Simulation summary

- V$_{10}$BaO$_{17}$ [#15]: r²SCAN+U ρ 5.03 g/cm^3, energy above the convex hull of competing phases -3 meV atom⁻¹
- PtNi$_3$ [#10]: r2SCAN ρ 12.90 g/cm^3, energy above the convex hull of competing phases 46 meV atom⁻¹, cohesive energy 4.93 eV per atom, density of states at the Fermi level 1.02 per eV per atom
- Ti$_8$ON$_3$ [#12]: r2SCAN theoretical energy band gap 0.00 eV
- Nb$_2$Cu$_3$O$_8$ [#2]: r²SCAN+U highest magnetic moment on any atom 0.71 μB, μ_0M_s 0.00 T, energy change from FM to the most stable non-FM ordering -7 meV per magnetic atom; vs experiment: ordered moment = 0.89 μB (for Cu, the larger of two copper sites' moments, at 1.6 K, by neutron diffraction, on a powder)
- Mo$_6$Sc$_2$BiLiO$_{24}$ [#4]: HSE06 theoretical smallest valence-to-conduction band separation at the same k-point 2.53 eV
- NbWC2 [P63/mmc]: r2SCAN ρ 11.62 g/cm^3, cohesive energy 7.59 eV per atom, density of states at the Fermi level 0.494 per eV per atom
- Zr3Nb8C7 [P-3m1]: r2SCAN ρ 7.37 g/cm^3, energy above the convex hull of competing phases 7 meV atom⁻¹, cohesive energy 7.49 eV per atom, density of states at the Fermi level 0.24 per eV per atom
- MoW$_3$Pd$_2$Zn$_2$S$_{16}$ [#35]: G0W0 with spin-orbit coupling theoretical energy band gap 2.23 eV